Computed values

Formula & Space group & System & lab value & Theory & Remark & Result \\
\hline
Ta2GaC MAX phase & P63/mmc & - & - & SOGGA & - & ΔE$_f$ -0.60 eV atom⁻¹ \\
rhombohedral antimony tritelluride & R$\bar{3}$m, rhombohedral & - & volume = 31.97 Å³/atom (302 K, diffraction) & PBEsol+D3(BJ) & - & V/N 30.6 A^3/atom \\
MgGa2SiN4 & Pmm2 & - & - & DFT-HSE06 & - & calculated minimum direct band gap 2.956 eV \\
C$_4$H$_8$N$_2$O$_2$Se & P$\bar{1}$, triclinic & -3% uniaxial strain along [010] & - & rVV10 & doubtful & hole conductivity effective mass (directional harmonic mean) 3.191 m₀ \\
lanthanum yttriate (LaYO$_3$) & R$\bar{3}$, rhombohedral & at 9 GPa & - & DFT-PBEsol & - & V/N 14.6 A^3/atom \\
BaYMn4P4 & P4/mmm & - & - & SevenNet-l3i5 (machine-learned potential) & - & ΔE$_f$ -0.88 eV atom⁻¹ \\
CoPd$_3$ & R$\bar{3}$m, rhombohedral & at 10 GPa & CoPd3 (phase not stated) at ambient pressure: ordered moment = 2 μB (for Co, neutron diffraction) & DFT-r2SCAN & - & density of electronic states g(E) within roughly 0.2 eV on either side of the Fermi level 0.825 states/eV per atom; average Fermi velocity 4.315 10⁵ m/s; spin polarization near E$_F$ -58.10 %; largest local magnetic moment (spin contribution) 2.208 Bohr magnetons; M$_{orb}$ for the most magnetic atomic species 0.111 Bohr magnetons \\
CdPtSn & F$\bar{4}$3m, cubic & - & - & DFT-HSE06 & - & lowest ω$_{opt}$(Γ) (< 0 if imaginary) 133.8 cm^-1 \\
Mn2GeAl & P4/mmm & - & - & DFT (LDA) & - & V/N 11.8 A^3/atom \\
tetragonal Al4Pt2CoTa & P4/mmm, No. 123 & - & - & DFT (LDA) & - & ΔE$_f$ -0.57 eV atom⁻¹ \\
CaNiGe$_2$ & Cmcm, orthorhombic & - & - & BLYP & - & density of electronic states g(E) within roughly 0.2 eV on either side of the Fermi level 0.459 states/eV per atom \\
CaZn3O4 & P1 & P1 order with 42% unlike pairs & - & PBEsol+U & doubtful: it includes the strain energy of another functional's geometry & energy difference ΔE with respect to the Cm ordered configuration -0.005 meV/atom \\